orthorhombic NOPa (space group Pnma, No. 62) was studied in DFT-r2SCAN, where its NN Pa–N separation equals 2.29 angstrom and its NN Pa–O separation equals 2.34 angstrom. Within DFT-r2SCAN, tetragonal strontium tin oxide (space group P4/mbm, No. 127) is found to have an occupation n_5s per Sn atom of 0.6, a DOS-weighted average of E − E$_{VBM}$ over occupied Sn 5s states of -6.66 eV, an occupation n_5p per Sn atom of 0.9, a DOS-weighted average of E − E$_{VBM}$ over occupied Sn 5p states of -3.77 eV, an occupation n_2p per O atom of 5.2 and a DOS-weighted average of E − E$_{VBM}$ over occupied O 2p states of -1.79 eV. tetragonal InPt$_{4}$Sn$_{3}$Sr$_{2}$ (space group P$\bar{4}$m2, No. 115) was studied in DFT-r2SCAN, where its calculated energy band gap equals 0.00 eV. Within r2SCAN+rVV10, monoclinic monopotassium oxalate (space group P2$_{1}$/c, No. 14) is found to have a m$_{h}$* at 22° from [101] of 1.1 m₀, a hole effective mass along the b axis of 9.3 m₀ and a m$_{h}$* at 6° from [10$\bar{1}$] of 34 m₀. Within r2SCAN+rVV10 shifted to the HSE06 gap, monoclinic magnesium wolframate (space group C2/c, No. 15) is found to have a n$_{∞}$ of 2.01, an electronic contribution to the dielectric constant of 4.02, a refractive index at 589 nm of 2.05, a long-wavelength birefringence of 0.181, a birefringence at 589 nm of 0.194 and a reciprocal dispersive power of 35. As measured, MgWO4 (P2/c) has a refractive index of 2.0478 (at 633 nm, middle principal value, prism coupler). orthorhombic B$_{2}$Ba$_{4}$N$_{4}$O (space group Cmce, No. 64) was studied in DFT-HSE06, where its calculated direct band gap equals 4.21 eV and its calculated E$_{g}$ (with SOC) equals 4.00 eV. monoclinic HfPbRb$_{2}$Te$_{4}$ (space group P2/m, No. 10) was studied in r2SCAN+rVV10, where its valence-band hole effective mass at an angle of 3° to a equals 0.26 m₀, its hole effective mass along the b axis equals 0.46 m₀ and its hole effective mass at 3° from the normal to the ab plane equals 3.5 m₀. tetragonal Hf$_{4}$NbScSi$_{4}$ (space group P4/m, No. 83) was studied in DFT-r2SCAN, where its m(Sc) equals 0.15 μB and its m(Hf) equals 0.05 μB.